DFT results

PdCo2PtSn2 (space group P3m1) by r2SCAN -> transverse sound velocity v_t of the polycrystalline aggregate 1.446 km s⁻¹, θ_D from the mean sound velocity 194.4 K
CoPt6Sn (space group P4/mmm) by PBEsol -> elastic tensor component C13 202.1 GPa, elastic tensor component C33 313.8 GPa, elastic tensor component C44 83.90 GPa, largest atomic spin magnetic moment 2.168 μ_B, M_orb for the most magnetic atomic species 0.049 μ_B, Poisson's ratio (Hill) 0.359
C7BrF4N (space group Pna21), under 3 GPa by revM11 -> calculated energy band gap 9.08 eV
TiP4 (space group Cmmm) by r2SCAN+D3(BJ) -> bulk modulus 113 GPa
KRb3Li4Te4 (space group I4mm), -0.5% biaxial strain in the (001) plane by HSE06 -> average volume per atom 31.7 Å^3/atom
HfMoSn2Se8 (space group C2/m), (010)-plane biaxial strain: -2.25%, cell clamped out of plane by HSE06 -> largest atomic spin magnetic moment 1.739 μ_B
TaGe2 (space group C2/m) by r2SCAN -> mean first-shell distance at the Ge site 2.755 Å
L12 Fe3Ge by PBEsol -> average volume per atom 11.5 Å^3/atom [measured: Fe3Ge (P63/mmc): volume = 12.21 Å³/atom (diffraction)]